Calculated properties

## Ni2GeSi [P2_1/m]
PBEsol results
volume: 12.5 Å³ per atom

## Sr2HfZrS4O2 [C2/m]
LDA results
volume: 19.2 Å³ per atom

## InS (indium monosulfide) [C2/m]
PBE+D3(BJ) results
volume: 22.9 Å³ per atom
measured: InS (Pnnm): volume = 23.29 Å³/atom (diffraction)

## Cs2PtC2 [P-3m1]
PBE results
volume: 30.0 Å³ per atom
measured: volume = 28.71 Å³/atom (diffraction)